{"compound": "RuCuAl4", "space_group": "R-3m", "system": "(11-20) surface, 8.2 Å film", "method": "DFT-PBE", "average nearest-neighbor distance ⟨d_NN⟩ [angstrom]": 2.480, "slab thickness between the outermost nuclei [angstrom]": 6.302, "smallest interatomic separation [angstrom]": 2.434}
{"compound": "ordered WSe0.25Te1.75", "space_group": "Cm, no. 8", "system": "As substitutional on Te (As_Te) (site 6 of 7), site fraction 1/14", "method": "r2SCAN+rVV10", "lattice parameter a [angstrom]": 28.57, "unit-cell parameter b [angstrom]": 3.498, "unit-cell parameter c [angstrom]": 6.061, "mean dopant–neighbour distance over the 3 closest atoms [angstrom]": 2.540, "change in average atomic volume [%]": -1.668}
{"compound": "YB6", "space_group": "Pm-3m, no. 221", "system": "Hf substitutional on Y (Hf_Y), site fraction 1/8", "method": "r2SCAN+rVV10", "density of electronic states g(E) within roughly 0.4 eV on either side of the Fermi level [states/eV per atom]": 0.119}
{"compound": "ZrTiGe2Si2(110) surface", "space_group": "F222, no. 22", "system": "6.5 Å thick layer", "method": "DFT (LDA)", "density of electronic states g(E) within roughly 0.2 eV on either side of the Fermi level [states/eV per atom]": 0.514}
{"compound": "CoCu", "space_group": "P-6m2", "system": "(11-20) surface, 9.9 Å film", "method": "RPBE", "remark": "doubtful: it includes the strain energy of another functional's geometry", "γ_surf [J m⁻²]": 2.15}
{"compound": "GeBi2Te4", "space_group": "R3m, no. 160", "system": "nanosheet, 2-layer", "method": "r2SCAN+rVV10", "remark": "doubtful", "ionization potential (IP) [eV]": 4.27}
{"compound": "TiO2(001) surface", "space_group": "Pnma, no. 62", "system": "4.5 Å thick layer", "observed": "TiO2 (rutile, P42/mnm): mean surface energy = 2.2 J/m² (calorimetry)", "method": "DFT-PBE", "γ_surf [J m⁻²]": 0.74}
{"compound": "Sb2Se2Te", "space_group": "R-3m, no. 166", "observed": "Sb2Se2Te (R3m): volume = 28.79 Å³/atom (diffraction)", "method": "MACE-MPA-0+D3(BJ) (machine-learned potential)", "atomic volume [Å³ per atom]": 27.9}
{"compound": "BiSb3Se2Te4", "space_group": "Cm", "method": "PET-MAD-S 1.6+D3(BJ) (machine-learned potential)", "atomic volume [Å³ per atom]": 31.4}
{"compound": "layered hexagonal ScN", "system": "Sb substitutional on N (Sb_N), site fraction 1/16", "observed": "undoped ScN (Fm-3m): band gap = 0.9 eV", "method": "r2SCAN+D3(BJ)", "computed maximum gap around the Fermi energy [eV]": 0.310, "computed electronic gap between occupied and empty levels [eV]": 0.310}
{"compound": "ordered SnS0.5Se0.5", "space_group": "P21/m, no. 11", "system": "nanosheet, 1L", "method": "rev-vdW-DF2", "E_vac − E_CBM [eV]": 3.57}
{"compound": "ordered Ba0.5Sr0.5F2", "space_group": "R-3m, no. 166", "method": "DFT-PBEsol", "remark": "doubtful", "hole effective mass m_h* harmonically averaged over directions [m₀]": 3.760}
{"compound": "ordered Ga0.5Al0.5N(11-20) surface", "space_group": "P3m1, no. 156", "system": "6.3 Å thick layer", "method": "PBE+D4", "remark": "doubtful: it includes the strain energy of another functional's geometry", "γ_surf [J m⁻²]": 2.40}
{"compound": "Al4TaNb3O16", "space_group": "Immm, no. 71", "system": "Ge substitutional on Al (Ge_Al) (site 1 of 2), site fraction 1/4", "method": "DFT-PBEsol", "remark": "doubtful: the moment doesn't fit the electron count, so bands are partly filled on this k-mesh", "total spin magnetic moment of the cell [μB]": 0.893, "maximum local spin moment [μB]": 0.294}
{"compound": "RuRhAl2", "space_group": "P4/mmm", "system": "Pd substituting for Rh, 1 in 8", "method": "DFT-PBEsol", "lattice parameter a [angstrom]": 4.193, "unit-cell parameter c [angstrom]": 2.994, "mean dopant–neighbour distance over the 8 closest atoms [angstrom]": 2.609, "change in average atomic volume [%]": 0.292}
{"compound": "Ti3Mo3Al2C4", "space_group": "P3m1, no. 156", "system": "Sn substitutional on Al (Sn_Al) (next to 6 Al and 6 Mo), doped with 12.5% tin", "method": "DFT-r2SCAN", "lattice parameter a [angstrom]": 3.021, "unit-cell parameter c [angstrom]": 18.68, "mean dopant–neighbour distance over the 12 closest atoms [angstrom]": 2.928, "change in average atomic volume [%]": 0.896}
{"compound": "ordered GeS0.5Te0.5", "space_group": "Cm, no. 8", "method": "HSE06@PBE", "computed maximum gap around the Fermi energy [eV]": 0.649, "computed electronic gap between occupied and empty levels [eV]": 0.649}
{"compound": "TaN", "system": "(11-20) film, about 7 Å thick, with V for the outermost Ta", "method": "DFT-PBEsol", "vacuum work function [eV]": 4.09}
{"compound": "NiPt(11-20) surface", "space_group": "P-6m2, no. 187", "system": "8.0 Å thick layer", "method": "vdW-DF-cx", "remark": "doubtful: it includes the strain energy of another functional's geometry", "γ_surf [J m⁻²]": 2.64}
{"compound": "ordered Sn0.25Si0.75(11-20) surface", "space_group": "R3m, no. 160", "system": "8.1 Å slab, dangling bonds saturated with H", "method": "DFT (LDA)", "computed lowest direct bandgap [eV]": 1.082}
{"compound": "TiSiC2", "space_group": "P1, no. 1", "system": "neutral C monovacancy (V_C) (site 7 of 8), 48-atom simulation cell", "method": "DFT-PBE", "remark": "doubtful: the moment doesn't fit the electron count, so bands are partly filled on this k-mesh", "total spin magnetic moment of the cell [μB]": 1.376, "maximum local spin moment [μB]": 0.121}
{"compound": "TiSeTe", "system": "Sb substituting for Te in a sheet, 1 in 12", "method": "DFT-PBE", "substitution energy [eV]": 1.03}
{"compound": "TiSnSe4", "space_group": "C2/m, no. 12", "method": "DFT-PBEsol", "density of electronic states g(E) within roughly 0.2 eV on either side of the Fermi level [states/eV per atom]": 0.350}
{"compound": "TaC", "space_group": "P63mc, no. 186", "method": "DFT (LDA)", "remark": "doubtful: the average over energy may be far from the value at the Fermi level itself, and can even change the other way", "density of electronic states g(E) within roughly 0.2 eV on either side of the Fermi level [states/eV per atom]": 0.370}
{"compound": "Cu2Al3(10-11) surface", "space_group": "P-3m1, no. 164", "system": "8.8 Å thick layer", "method": "DFT-PBEsol", "vacuum work function [eV]": 4.27}
{"compound": "TiVO4", "space_group": "Cmcm", "method": "DFT-r2SCAN", "density of electronic states g(E) within roughly 0.4 eV on either side of the Fermi level [states/eV per atom]": 0.365, "DOS spin polarization near E_F [%]": 87.43, "maximum local spin moment [μB]": 0.557}
{"compound": "BaScAlB2O7", "space_group": "R3", "method": "DFT-PBE", "crystal density [g/cm^3]": 2.873, "average nearest-neighbor distance ⟨d_NN⟩ [angstrom]": 1.590, "lattice parameter a [angstrom]": 5.150, "unit-cell parameter c [angstrom]": 25.88, "Al–neighbour distance averaged over the 4 closest atoms [angstrom]": 1.767, "Sc–neighbour distance averaged over the 4 closest atoms [angstrom]": 1.985}
{"compound": "Sn2GeSTe2", "space_group": "P3m1, no. 156", "method": "DFT-r2SCAN", "remark": "doubtful: it includes the strain energy of another functional's geometry", "formation energy per atom [eV per atom]": -0.20}
{"compound": "Ba2OS(11-20) surface", "space_group": "P3m1, no. 156", "system": "4.6 Å thick layer", "method": "PET-OMAD-S (machine-learned potential)", "γ_surf [J m⁻²]": 0.24}
{"compound": "Hf3Zr4ON6", "space_group": "P-1, no. 2", "system": "dopants close together", "method": "DFT-PBEsol", "remark": "doubtful: it includes the strain energy of another functional's geometry", "E(pair) − E(isolated defects) [eV]": 0.159}
{"compound": "Pd5Ni(10-10) surface", "space_group": "P-3m1, no. 164", "system": "4.8 Å thick layer", "method": "DFT-PBE", "vacuum work function [eV]": 5.08}
{"compound": "PdPtCl4", "space_group": "Pc", "method": "MACE-MPA-0+D3(BJ) (machine-learned potential)", "atomic volume [Å³ per atom]": 22.6}